Computed values

We ran PBEsol on strontium hafnium titanium oxide (Sr<sub>2</sub>HfTiO<sub>6</sub>) (space group Fm-3m, cubic) (biaxial ε<sub>∥</sub> = -2%, (001) plane) and found that its atomic volume is 12 A^3/atom.
When platinum nickel silicide (PtNi<sub>3</sub>Si<sub>4</sub>) (space group Cmc2<sub>1</sub>, orthorhombic) is calculated with GFN1-xTB (tight binding) (remark: doubtful: it relaxed to a cell whose proportions differ from the given one's by over 8%), the atomic volume is 15 A^3/atom.
When CdS (F-43m) is measured, the volume is 24.81 Å³/atom (diffraction). When zincblende cadmium monosulfide is calculated with PBEsol, the atomic volume is 25 A^3/atom.
Measurements on InTe (Fm-3m) find a volume of 29.22 Å³/atom (diffraction). When InTe (indium(II) telluride) (space group R3m, rhombohedral) is calculated with LDA, the atomic volume is 34 A^3/atom.
When Mg<sub>2</sub>Cu<sub>3</sub>Au intermetallic (space group R-3m, rhombohedral) is calculated with SevenNet-0 (machine-learned potential), the atomic volume is 16 A^3/atom.
When scandium aluminum phosphide (ScAlP<sub>2</sub>) (space group P3m1, trigonal) is calculated with LDA, the atomic volume is 22 A^3/atom.
Experiment gives MnCr2O4 (Fd-3m) a volume of 10.72 Å³/atom (diffraction). We ran rigid-ion Morse (force field) on MnCr<sub>2</sub>O<sub>4</sub> (manganese(II) chromite) (space group F-43m, cubic) and found that its atomic volume is 11 A^3/atom.
We ran PBE on Cs2MnNiI6 (space group P-3m1) (-3.6% uniaxial strain along [1-100]) and found that its atomic volume is 40 A^3/atom.
When In<sub>3</sub>PAs<sub>2</sub> (space group C222<sub>1</sub>, orthorhombic) is calculated with PBEsol, the atomic volume is 27 A^3/atom.
In the lab, P2Se5 (P21/c) shows a volume of 26.97 Å³/atom (295 K, diffraction). We ran r2SCAN on P<sub>2</sub>Se<sub>5</sub> (diphosphorus pentaselenide) (space group Fdd2, orthorhombic) and found that its atomic volume is 30 A^3/atom.
In the lab, unstrained Au (Fm-3m) shows a volume of 16.96 Å³/atom (diffraction). When fcc gold (uniaxial [001] strain of +1.6%) is calculated with PBE, the atomic volume is 18 A^3/atom.
As measured, Ag2Te (P21/c) has a volume of 22.56 Å³/atom (297 K, diffraction). We ran PBEsol on beta-disilver telluride and found that its atomic volume is 22 A^3/atom.
When platinum nickel silicide (PtNiSi<sub>4</sub>) (space group R-3m, rhombohedral) (under an applied pressure of 2 GPa) is calculated with PET-OMat-S (machine-learned potential), the atomic volume is 15 A^3/atom.
When AlB<sub>7</sub>P<sub>8</sub> (space group P-6m2, hexagonal) (under an applied pressure of 2 GPa) is calculated with GFN1-xTB (tight binding), the atomic volume is 16 A^3/atom.
When ruthenium nickel silicide (RuNi<sub>3</sub>Si<sub>8</sub>) (space group Cmmm, orthorhombic) (biaxial ε<sub>∥</sub> = +0.5%, (001) plane) is calculated with GFN1-xTB (tight binding), the atomic volume is 15 A^3/atom.
We ran PET-OMat-S (machine-learned potential) on lead cobalt zinc sulfide (Pb<sub>2</sub>CoZnS<sub>4</sub>) (space group P4/mmm, tetragonal) and found that its atomic volume is 26 A^3/atom.